Simulation summary

At the r²SCAN level, the (010) surface of CuBSeS (space group Cc) shows a VBM depth below vacuum of 5.35 eV.

At the r2SCAN+rVV10 level, BiCu₄O₃ (space group P-1, triclinic) shows an E_form of -0.66 eV/atom.

According to r²SCAN, Li₂Ti₅Se₈ (space group Cm, monoclinic) has a mean atomic volume of 19.4 Å³ per atom.

According to r²SCAN, a ZrTiMn₄(10-17) slab (space group R3m, rhombohedral) has a specific surface energy of 2.17 J/m^2.

According to r²SCAN, YCu₃O₆ (space group P2₁/c, monoclinic) has an E_form of -1.48 eV/atom.

At the r²SCAN level, Fe₉Sn (space group Cmmm, orthorhombic) shows a mean atomic volume of 12.6 Å³ per atom.

At the r²SCAN level, iridium oxide (space group Pnma, orthorhombic) shows a mean atomic volume of 12.0 Å³ per atom. In the lab, IrO2 (P42/mnm) shows a volume of 10.68 Å³/atom (diffraction).

At the r2SCAN+DMFT at 600 K with a fixed double counting level, TiVN₂ (space group R-3m, rhombohedral) (double counting: fixed, bands: r2scan, kelvin: 600) shows a magnetic-ion contribution to the states at the poorer edge of the DMFT gap (0 if there is no gap or a wide band sets it) of 0.00 %.

At the r2SCAN+rVV10 level, AuGeP (space group P2₁/c, monoclinic) shows an E_form of -0.17 eV/atom.

At the r²SCAN level, BaTi₄Cu₂ (space group P6₃/mmc, hexagonal) shows an E_form of 0.16 eV/atom.

According to SCAN, MgB4 (space group Pnma) has an E_form of -0.16 eV/atom. Measurements on MgB4 (Pnma) find a formation enthalpy of -105.1 kJ/mol (298 K).

At the r2SCAN+rVV10 level, Mg₅SiP₂ (space group C2, monoclinic) shows a computed band gap of 1.00 eV.

According to PBE0, α-copper(II) arsenate (space group P2₁/c, monoclinic) has an E_form of -1.05 eV/atom. When it is measured, the formation enthalpy is -1522.6 kJ/mol (298 K).

At the r2SCAN+rVV10 level, La3ScS6 (space group Pmc21) (no spin) shows a mean atomic volume of 23.2 Å³ per atom.

According to r2SCAN+rVV10, LaVP₂ (space group Pcca, orthorhombic) has a mean atomic volume of 20.5 Å³ per atom.

At the r2SCAN+rVV10 level, Pd₄Ag₂Hg₄Cd₃S₄ (space group P-4m2, tetragonal) shows a crystal density of 9.19 g/cm3, an E_coh per atom of 2.83 eV/atom and a DOS at EF of 0.269 per eV per atom.

At the r2SCAN+rVV10 level, La₃RhS₆ (space group Pnnm, orthorhombic) (no spin) shows a crystal density of 5.37 g/cm3 and an E_coh per atom of 5.73 eV/atom.

At the r2SCAN+U+rVV10 level, FeScSb2O6 (space group P1) shows a mean atomic volume of 14.2 Å³ per atom.

According to r²SCAN, a Ti₃W₅Ir₂(001) slab (space group P4/mmm, tetragonal) has a specific surface energy of 2.62 J/m^2.

According to r2SCAN+rVV10, Ag₂TiSnO₆ (space group Pmmn, orthorhombic) has an E_form of -1.62 eV/atom.

At the r²SCAN level, the (20-1) surface of Ba2Tc3O8 (space group Cmmm) shows an electron work function of 3.35 eV.

At the r²SCAN level, NbMoSn₂ (space group P-3m1, trigonal) shows an E_form of -0.02 eV/atom.

According to r²SCAN, Sr₂InAlO₅ (space group Pbcn, orthorhombic) has a crystal density of 5.02 g/cm3 and an E_coh per atom of 5.46 eV/atom.

At the r2SCAN+U level, Cu5Cr2TiO8 (space group C2/m) shows a crystal density of 5.52 g/cm3 and an energy relative to the most stable decomposition products of 57 meV atom⁻¹.